First-principles data

| crystal | symmetry | case | method | remark | result | measured |
|---|---|---|---|---|---|---|
| PoTe | Fm-3m | - | r²SCAN+rVV10 | - | mass density 8.18 g/cm3; decomposition energy (negative if stable) 35 meV/atom; cohesive energy (E_coh) 2.45 eV atom⁻¹; density of states at the Fermi energy 0.55 per eV per atom | - |
| (001)-oriented AgCd4O4 surface | I4/m | - | PBEsol | - | work function 4.21 eV | - |
| Hf2Rh5PtB | Cm | - | r²SCAN | - | mass density 13.74 g/cm3; decomposition energy (negative if stable) 136 meV/atom; cohesive energy (E_coh) 6.57 eV atom⁻¹; density of states at the Fermi energy 0.88 per eV per atom | - |
| alpha-Bi2O3 | P21/c | - | r²SCANh | - | theoretical band gap 3.47 eV | band gap = 2.9 eV |
| La2LuTh4N7 | P1 | - | r²SCAN, from the optical spectrum | - | free-carrier plasma energy 4.47 eV | - |
| TaWSi4 | P4/mmm | - | r²SCAN | - | shear modulus 184 GPa; modulus of elasticity 429 GPa | - |
| V2O5 | Cc | - | DD-RSH-CAM | - | theoretical band gap 4.16 eV | V2O5 (orthorhombic layered (Pmmn)): optical gap = 2.3 eV (single crystal, 300 K, transmission EELS) |
| La2Cu2O5 | Pna2_1 | temperature: 300 | r²SCAN+U | without scattering by spins | maximum directional κL at 300 K from the r2SCAN+U phonon Boltzmann transport equation 5.98 W/m-K; κl,avg (300 K, isotopically pure, BTE, r²SCAN+U) 4.90 W/m-K; r2SCAN+U phonon thermal conductivity in the a direction at 300 K from Boltzmann transport theory 4.46 W/m-K; r2SCAN+U phonon thermal conductivity in the b direction at 300 K from the Boltzmann transport equation 5.98 W/m-K; κph ∥ c (300 K, BTE, r2SCAN with Hubbard U) 4.19 W/m-K | - |
| BiAuTe3 | R3m | - | r²SCAN+D4 | - | cell volume per atom 28.9 Å³ per atom | - |
| LiMg2Ga4 | I4/mmm | - | r²SCAN | - | Ep,mid/Ep,max of the three principal plasma energies 1; fraction of incident solar radiation absorbed by a flat surface 16 %; visible light transmission (VLT) at 10 nm film thickness 15 %; plasmonic figure of merit −ε′/ε″ at 300 nm 2.16; reflectance (300 nm) 78 %; polarization-dependent reflectance difference (300 nm) 3 points | - |
| (102)-oriented YCoC surface | P4_2/mmc | - | r²SCAN | - | γ_surf 1.92 J/m² | - |
| Ca3MgPd2Ag | Cmcm | - | r²SCAN, quasi-harmonic to first order | - | r2SCAN-calculated average linear thermal expansivity at T = 300 K 15.9 ppm/°C; r2SCAN average linear TEC in the range 300–1000 K 16.5 ppm/°C; average Grüneisen parameter at 300 K (r2SCAN) 1.42; thermal pressure coefficient αK_T at 300 K calculated with r²SCAN 2.38 MPa/K | - |
| Gd2Mn2Ni5Cu3 | Cmc21 | - | r²SCAN | - | cell volume per atom 14.5 Å³ per atom | - |
| Sc3NiH4 | P4/mmm | - | r²SCAN | - | mass density 3.83 g/cm3; decomposition energy (negative if stable) 39 meV/atom; cohesive energy (E_coh) 3.90 eV atom⁻¹; density of states at the Fermi energy 0.34 per eV per atom | - |
| Si3F10 | P-1 | - | r²SCAN with independent particles and HSE06's gap | - | electronic contribution to the relative permittivity at the independent-particle level 1.87; theoretical maximum solar cell efficiency for a film 500 nm thick 5.3 %; linear absorption coefficient at a wavelength of 589 nm 0.00 per μm | - |
| GeOsS | Pmn2_1 | - | HSE06 with spin-orbit coupling where it matters, over all directions | - | electron effective mass m* 0.69 mₑ | - |